Q: What does DFT-r2SCAN give for Sc2WC2Br in P-6m2?
A: The cell volume per atom is 14.0 Å³ per atom.

Task: estimate the DFT-r2SCAN result for 4H-InN in P63mc.
Answer: cell volume per atom 15.6 Å³ per atom

Task: estimate the r2SCAN+rVV10 result for ordered K0.25Na0.75GaTe2 in P21.
Answer: cell volume per atom 32.3 Å³ per atom

Task: estimate the DFT-r2SCAN result for Ca2MgB12O21 in Pm.
Answer: cell volume per atom 8.1 Å³ per atom

Measurements on TaO (Fm-3m) find a volume of 10.81 Å³/atom (diffraction).
Q: What does DFT-r2SCAN give for tantalum(II) oxide in C2/m?
A: The cell volume per atom is 11.9 Å³ per atom.

Q: What does r2SCAN+rVV10 give for potassium scandium telluride (KScTe2) in R-3m?
A: The cell volume per atom is 31.9 Å³ per atom.

Task: estimate the DFT-r2SCAN result for Hf3Ti3C5O in Cm.
Answer: cell volume per atom 11.3 Å³ per atom

Q: What does DFT-r2SCAN give for ordered CuInSe1.5S0.5 in C2?
A: The cell volume per atom is 23.7 Å³ per atom.

Q: What does r2SCAN+rVV10 give for K2MgS2 in Ibam?
A: The cell volume per atom is 27.1 Å³ per atom.

Q: What does DFT-r2SCAN give for sodium iridium silicide (NaIr2Si2) in I4/mmm?
A: The cell volume per atom is 16.2 Å³ per atom.

In the lab, Pt3Ge2 (Pnma) shows a volume of 15.83 Å³/atom (diffraction).
Task: estimate the DFT-r2SCAN result for platinum germanide (Pt3Ge2) in Pnma.
Answer: cell volume per atom 16.1 Å³ per atom

Q: What does r2SCAN+rVV10 give for magnesium cadmium beryllium telluride (Mg2CdBe2Te5) in C2?
A: The cell volume per atom is 28.7 Å³ per atom.

Q: What does DFT-r2SCAN give for zirconium lead oxide (Zr4PbO2) in P63/mmc?
A: The cell volume per atom is 17.0 Å³ per atom.

Q: What does HSEsol give for CaY2ZnAl2Hf2O12 in I-42d?
A: The cell volume per atom is 11.9 Å³ per atom.

Q: What does DFT-r2SCAN give for CsZr4In2Ga2 intermetallic in Cmmm?
A: The cell volume per atom is 25.6 Å³ per atom.

Experimentally, WO2 (P21/c) has a volume of 11.09 Å³/atom (diffraction).
Task: estimate the r2SCAN+rVV10 result for tungsten(IV) oxide in P63/mmc.
Answer: cell volume per atom 11.3 Å³ per atom

Task: estimate the DFT-r2SCAN result for calcium palladium oxide (Ca2Pd3O8) in C2/m.
Answer: cell volume per atom 12.7 Å³ per atom

Q: What does HSEsol give for Y2MgGeO6 in P21/c?
A: The cell volume per atom is 10.7 Å³ per atom.

Task: estimate the r2SCAN+rVV10 result for PoTeO4 in P21/c.
Answer: cell volume per atom 14.9 Å³ per atom

As measured, Ba2CaWO6 (I4/m) has a volume of 14.81 Å³/atom (diffraction).
Q: What does DFT-r2SCAN give for cubic barium calcium tungsten oxide?
A: The cell volume per atom is 14.8 Å³ per atom.

Q: What does DFT-r2SCAN give for KLa4Pd15 intermetallic in P4/mmm?
A: The cell volume per atom is 18.5 Å³ per atom.

Q: What does DFT-r2SCAN give for yttrium zirconium fluoride (YZrF7) in P21?
A: The cell volume per atom is 15.5 Å³ per atom.

Task: estimate the DFT-r2SCAN result for Nb2WO8 in Pmmn.
Answer: cell volume per atom 14.0 Å³ per atom

Task: estimate the r2SCAN+rVV10 result for Cd2Be3Se4S in Cmc21.
Answer: cell volume per atom 20.4 Å³ per atom

Q: What does DFT-r2SCAN give for Al4GeO8 in F-43m?
A: The cell volume per atom is 9.6 Å³ per atom.

Task: estimate the DFT-r2SCAN result for Pt4Cu3Au12 intermetallic in R3.
Answer: cell volume per atom 16.2 Å³ per atom

Experimentally, BiBO3 (P21/c) has a volume of 13.07 Å³/atom (diffraction).
Q: What does DFT-r2SCAN give for BiBO3 in P21/c?
A: The cell volume per atom is 14.4 Å³ per atom.

Q: What does r2SCAN+rVV10 give for Mo7Tc2Sn in Cmcm (no spin)?
A: The cell volume per atom is 16.1 Å³ per atom.

Q: What does HSE06+D3 give for Ge3Se5F2 in P21?
A: The cell volume per atom is 23.5 Å³ per atom.

Task: estimate the DFT-HSE06 result for Zn4O(SeO4)3 in F-43c.
Answer: cell volume per atom 23.7 Å³ per atom

Task: estimate the DFT-r2SCAN result for ZnGaPS in Pmn21.
Answer: cell volume per atom 20.0 Å³ per atom

Task: estimate the DFT-r2SCAN result for NiTlBi2 in Pnma.
Answer: cell volume per atom 27.5 Å³ per atom